MPB, on r²SCAN with the gap of HSE06 predicts that Ga4CdP4S (space group Cm, #8) has a smallest distance between the centers of two waveguides for 1550 nm light of 1283 nm.

r²SCAN+rVV10 gives Sn3In2S7 (space group P2_1/m, #11) an E_form of -0.6 eV/atom.

r2SCAN predicts that K2Ba2O3 (space group C2/m) has a lattice thermal conductivity along the a axis at 300 K from the Boltzmann transport equation with r2SCAN of 1.65 W m-1 K-1, a κ_lat,b (300 K, BTE, r2SCAN) of 2.59 W m-1 K-1, a phonon thermal conductivity along the c axis at 300 K from r2SCAN Boltzmann transport calculations of 1.46 W m-1 K-1, a κ-weighted median phonon MFP (r2SCAN, BTE, 300 K) of 18.4 nm, an isotopically pure average lattice thermal conductivity at 300 K (r2SCAN, BTE) of 1.87 W m-1 K-1 and a four-phonon (4ph) share of scattering among the phonons responsible for heat transport at 300 K from the Peierls–Boltzmann equation in r2SCAN of 9.0 %.

Measurements on CaSnO3 (Pnma) find a shear modulus of 89.3 GPa (powder, ultrasonic interferometry). r2SCAN gives cubic perovskite CaSnO3 (space group Pm-3m) a shear modulus μ of 96 GPa and an elastic modulus (E) of 242 GPa.

r²SCANh gives CrCuSbO6 (space group P4_2nm, #102) a magnetic moment of 0.0 μB per atom.

r2SCAN predicts that Zn2Mg3Ba (space group P6/mmm, #191) has an E_form of -0.1 eV/atom.

r²SCAN+U predicts that V2MgCuO7 (space group P2/c, #13) has a K0 of 80 GPa.

GW (G0W0 from r²SCAN) gives calcite-type ScBO3 (space group R-3c) (start: r²SCAN) a calculated band gap Eg of 7.6 eV.

r²SCAN+U, with HSE06's ε∞ gives FeNi2SbO6 (space group R3, #146) a static dielectric constant ε0 of 13.

r2SCAN predicts that In2Y5O2 (space group Imma, #74) has a line resistivity at 8 nm linewidth and 300 K (square cross-section, r2SCAN with any spin-orbit coupling correction) of 89.8 μΩ-cm, an electron Drude lifetime τD at T = 300 K from r2SCAN, with spin–orbit correction if any of 12.0 fs, a ρph(77 K) from Ziman's formula (r2SCAN, with any SOC correction) of 20.49 μΩ-cm, a ħω_p (r²SCAN) of 1.92 eV, a phonon-limited TCR at 300 K (r2SCAN, including any SOC correction) of 0.360 % per K and a maximum-to-minimum directional resistivity ratio from r2SCAN with any spin-orbit coupling correction of 2.31.

r2SCAN predicts that the (1 1 4) surface plane of scheelite-type calcium wolframate has a surface formation energy of 0.7 J m⁻².

an optimally tuned hybrid with spin-orbit coupling predicts that TaCsS3 (space group P6_3mc, #186) has a calculated band gap Eg of 1.5 eV.